{"compound": "MgHg2Zn2Te5", "space_group": "C2221", "method": "DFT-r2SCAN", "calculated minimum direct band gap [eV]": 0.767}
{"compound": "LiFeO3", "space_group": "R-3", "method": "MACE-MPA-0+D3(BJ) (machine-learned potential)", "bulk modulus K [GPa]": 81}
{"compound": "BiCrCl6", "space_group": "C2", "method": "DFT (LDA)", "total magnetic moment per atom [μB per atom]": 0.38}
{"compound": "tetragonal scheelite lutetium orthoniobate", "system": "(001) biaxial strain, ε = +1.6%", "method": "DFT-HSE06", "mean atomic volume [Å³/atom]": 12.3}
{"compound": "D019 trititanium aluminide", "measured": "formation enthalpy -101.2 kJ/mol, or -0.26222 eV/atom (from fcc Al and alpha-Ti)", "method": "SCAN+rVV10", "formation energy per atom [eV per atom]": -0.30}
{"compound": "As", "space_group": "C2/m", "measured": "As (R-3m): bulk modulus 59 GPa", "method": "rVV10", "remark": "doubtful: it relaxed to a cell whose proportions differ from the given one's by over 8%", "bulk modulus K [GPa]": 41}
{"compound": "GaIn3AlN5", "space_group": "R3m", "system": "-1.5% uniaxial strain along [11-20]", "method": "DFT-r2SCAN", "mean atomic volume [Å³/atom]": 13.6}
{"compound": "Rb2Pb3Te5", "space_group": "C2/m", "method": "HISS", "me* [m₀]": 0.23}
{"compound": "Ni4Pt4Cu", "space_group": "I4/mmm", "system": "+3% biaxial strain in the (110) plane", "method": "DFT-PBEsol", "mean atomic volume [Å³/atom]": 13.0}
{"compound": "Zr4NiGe", "space_group": "P4/mcc", "system": "at 6 GPa", "method": "PBEsol+DMFT", "calculated band-gap energy [eV]": 0.00}
{"compound": "InAl4N4As", "space_group": "I-4", "method": "PET-OMAD-S+D3(BJ) (machine-learned potential)", "C44 [GPa]": 106.1, "polycrystalline Poisson's ratio ν (Hill average)": 0.300, "calculated Vickers hardness (empirical relation) [GPa]": 10.77, "longitudinal sound speed in the polycrystalline material [km/s]": 7.437, "polycrystalline transverse sound velocity [km/s]": 3.978, "Debye temperature (elastic) [K]": 562.2}
{"compound": "TaWMo2C4", "space_group": "P3m1", "method": "DFT-PBEsol", "density of states N(E) averaged over approximately EF ± 0.2 eV [states/eV per atom]": 0.340}
{"compound": "Hf3Zr2VN6", "space_group": "P3m1", "system": "+1% biaxial strain in the (0001) plane", "method": "DFT-PBEsol", "mean atomic volume [Å³/atom]": 11.2}
{"compound": "FeO4", "space_group": "I-42m", "system": "lattice fixed to that of RuO4", "method": "r²SCAN+D3(BJ)", "bulk modulus K [GPa]": 5}
{"compound": "tetragonal calcium wolframate", "measured": "volume 13.02 Å³/atom (298 K, diffraction)", "method": "PET-OMat-S (machine-learned potential)", "mean atomic volume [Å³/atom]": 13.6}
{"compound": "GaGeS3", "space_group": "P-31m", "method": "r²SCAN+D3(BJ)", "bulk modulus K [GPa]": 40}
{"compound": "Pb2STe", "space_group": "Fddd", "system": "I41/amd-ordered", "method": "r²SCANh", "calculated band-gap energy [eV]": 0.96}
{"compound": "Li2Nb2Se3S", "space_group": "P3m1", "method": "WC", "calculated band-gap energy [eV]": 0.57}
{"compound": "LiSmPd2P2", "space_group": "P-3m1", "method": "PET-OMat-S (machine-learned potential)", "remark": "without LO-TO splitting", "highest Γ-point phonon frequency [cm-1]": 366}
{"compound": "Nb8Co", "space_group": "Fmmm", "system": "at 4 GPa", "method": "DFT-r2SCAN", "a-axis lattice constant [angstrom]": 4.530, "b-axis length [angstrom]": 9.813, "unit-cell parameter c [angstrom]": 13.65, "ρ_calc [g/cc]": 8.780, "average nearest-neighbor distance [angstrom]": 2.735, "avg. NN distance at the Co site (8 neighbors) [angstrom]": 2.748}
{"compound": "VCo2", "space_group": "Immm", "method": "WC", "calculated band-gap energy [eV]": 0.00}
{"compound": "Sn5S2SeTe2", "space_group": "I4mm", "system": "at 2 GPa", "method": "vdW-DF-cx", "mean atomic volume [Å³/atom]": 27.6}
{"compound": "CoNi5", "space_group": "Cmmm", "method": "EAM (force field)", "bulk modulus K [GPa]": 180}
{"compound": "Ag8CuBi3", "space_group": "P3m1", "method": "optB88-vdW", "formation energy per atom [eV per atom]": 0.20}
{"compound": "VSn2Pt2S10", "space_group": "P-3m1", "method": "TASK", "maximum local spin moment [μ_B]": 1.666}
{"compound": "orthorhombic TiNiSi", "space_group": "Pnma", "system": "-2% uniaxial strain parallel to [100]", "measured": "TiNiSi (Pnma): a = 6.139 Å (powder, Guinier X-ray diffraction, on the paper's own axes)", "method": "DFT-r2SCAN", "a-axis lattice constant [angstrom]": 6.009, "b-axis length [angstrom]": 3.670, "unit-cell parameter c [angstrom]": 6.992, "ρ_calc [g/cc]": 5.800, "average nearest-neighbor distance [angstrom]": 2.385, "shortest Si nearest-neighbour distance [angstrom]": 2.297}
{"compound": "Ba2SiGeTe6", "space_group": "P-1", "system": "P-1 ordering, 100% unlike pairs", "method": "DFT-r2SCAN", "mean atomic volume [Å³/atom]": 38.1}
{"compound": "ZrCrSe4", "space_group": "P2/m", "method": "vdW-DF-C09", "density of states N(E) averaged over approximately EF ± 0.2 eV [states/eV per atom]": 0.440, "degree of spin polarisation around EF [%]": 59.25, "maximum local spin moment [μ_B]": 2.566}
{"compound": "CaMg2Co6Ni3", "space_group": "R-3m", "method": "DFT-PBE", "maximum local spin moment [μ_B]": 1.550}
{"compound": "Cu2In2SSe3", "space_group": "P1", "measured": "CuInSe1.5S0.5 (alloy, I-42d): band gap 1.1 eV (film, 295 K, optical transmission)", "method": "HSEsol", "calculated band-gap energy [eV]": 0.76}
{"compound": "Ta4Pd3Au", "space_group": "Pm", "system": "+1% biaxial strain in (100), no Poisson relaxation", "method": "DFT-r2SCAN", "average nearest-neighbor distance [angstrom]": 2.686, "shortest Au nearest-neighbour distance [angstrom]": 2.723, "longest center-to-vertex distance in the Au coordination polyhedron [angstrom]": 2.821}
{"compound": "Zr3Pt2S7Se3", "space_group": "P3m1", "method": "rev-vdW-DF2", "mean atomic volume [Å³/atom]": 21.7}